{"compound": "ordered Hf₀.₂₅Zr₀.₇₅", "space_group": "P6̄m2, #187", "method": "RPBE", "calculated energy band gap [eV]": 0.00}
{"compound": "ordered Ga₀.₇₅Al₀.₂₅N", "space_group": "Cm, #8", "system": "Cm-ordered, unlike-pair fraction 33%", "method": "GFN1-xTB (tight binding)", "volume per atom [Å3/atom]": 12.8}
{"compound": "BiSbS₃", "space_group": "C2, #5", "system": "(001) biaxial strain, ε = +3%", "method": "HSE06@PBE", "calculated direct band gap [eV]": 1.968}
{"compound": "Bi₂Sb₂S₃Te₃", "space_group": "R3m, #160", "system": "(001) biaxial strain, ε = +1%", "method": "PBE+D3(BJ)", "average electron effective mass [m_e]": 0.25}
{"compound": "YScSi₂O₇", "space_group": "C2, #5", "system": "(001) biaxial strain, ε = +3.6%", "method": "GW (G0W0@PBE)", "calculated energy band gap [eV]": 7.05}
{"compound": "WGeSi", "space_group": "I4mm", "system": "+2.25% shear strain between [100] and [001]", "method": "CHGNet 0.3.0 (machine-learned potential)", "total energy per atom referenced to zero strain [meV/atom]": 0.734, "shear stress σs [GPa]": 0.782}
{"compound": "HfTi3O8", "space_group": "Cm", "method": "PET-OMAD-S (machine-learned potential)", "remark": "doubtful", "volume per atom [Å3/atom]": 12.4}
{"compound": "rhombohedral BaTiO₃", "space_group": "R3m, #160", "system": "-1% [0001] uniaxial strain", "measured": "unstrained BaTiO3 (trigonal, R3m): static permittivity 500 (173 to 203 K, approximate, below 1e8 Hz)", "method": "PBE", "remark": "doubtful", "static εr": 35.0}
{"compound": "HfZr₂SiO₈", "space_group": "Pmmm, #47", "method": "RPBE", "remark": "doubtful: it includes the strain energy of another functional's geometry", "ΔHf [eV per atom]": -2.95}
{"compound": "Mo2SSeTe2", "space_group": "P3m1", "system": "+1.5% biaxial strain in the (0001) plane, other dimensions held", "method": "PBE+D3(BJ)", "average nearest-neighbor distance [Å]": 2.593, "minimum distance from Se to its nearest neighbors [Å]": 2.563, "largest Se–ligand distance in the first coordination shell [Å]": 2.563}
{"compound": "PdAu₃Sn₂", "space_group": "C2/m, #12", "system": "(001) biaxial strain, ε = -0.75%", "method": "PET-MAD-S 1.6 (machine-learned potential)", "volume per atom [Å3/atom]": 20.4}
{"compound": "SiC", "space_group": "Imm2, #44", "measured": "SiC (R3m): volume 10.35 Å³/atom (diffraction)", "method": "PBEsol", "volume per atom [Å3/atom]": 10.6}
{"compound": "ordered Sn₀.₁₂₅Si₀.₈₇₅", "space_group": "R3, #146", "system": "pressure: 6 GPa", "method": "PBEsol", "volume per atom [Å3/atom]": 17.9}
{"compound": "VTaC2", "space_group": "P-6", "system": "at 10 GPa", "method": "PBEsol", "remark": "doubtful: the average over energy may be far from the value at the Fermi level itself, and can even change the other way", "electronic density of states near the Fermi level (within about 0.4 eV) [states/eV per atom]": 0.460}
{"compound": "WCrGe₂Si₂", "space_group": "Amm2, #38", "system": "(001) biaxial strain, ε∥ = +3%, ε⊥ = 0", "method": "PBE", "average nearest-neighbor distance [Å]": 2.606, "minimum distance from W to its nearest neighbors [Å]": 2.666, "largest W–ligand distance in the first coordination shell [Å]": 2.732}
{"compound": "Hf₂CoNi₂Si₄", "space_group": "Imm2, #44", "system": "pressure: 10 GPa", "method": "PET-MAD-S 1.6 (machine-learned potential)", "volume per atom [Å3/atom]": 13.7}
{"compound": "TaSe₄", "space_group": "P4/mcc, #124", "method": "PET-OMat-S (machine-learned potential)", "bulk modulus [GPa]": 48}
{"compound": "W2S3Se", "system": "sheet, on the lattice of Ti2S3Se", "method": "PBEsol", "remark": "doubtful", "electron affinity (EA) [eV]": 4.27}
{"compound": "ordered Na₀.₅Li₀.₅H", "space_group": "P4/mmm, #123", "system": "(001) biaxial strain, ε∥ = +2%, ε⊥ = 0", "method": "r2SCAN", "directionally averaged hole effective mass (harmonic mean) [m_e]": 0.766}
{"compound": "ordered CdSe₀.₈Te₀.₂", "space_group": "I4̄m2, #119", "measured": "CdSe0.8Te0.2 (alloy, P63mc): band gap 1.56 eV (film, optical absorption)", "method": "WC", "calculated direct band gap [eV]": 0.208}
{"compound": "PtSSe", "space_group": "P3̄m1, #164", "system": "P3̄m1-ordered, unlike-pair fraction 12%", "method": "PBE+D3(BJ)", "volume per atom [Å3/atom]": 18.5}
{"compound": "Zr₂PdNi", "space_group": "P4/mmm, #123", "method": "PBE", "calculated energy band gap [eV]": 0.00}
{"compound": "tetragonal HfO₂", "measured": "HfO2 (P21/c): volume 11.53 Å³/atom (diffraction)", "method": "r²SCAN+D3(BJ)", "volume per atom [Å3/atom]": 11.0}
{"compound": "HfNb₇C₂N₆", "space_group": "Pmm2, #25", "system": "(100) biaxial strain, ε = -1.2%", "method": "r2SCAN", "largest Nb–ligand distance in the first coordination shell [Å]": 2.279, "strain component in the direction normal to (100) [%]": 0.449}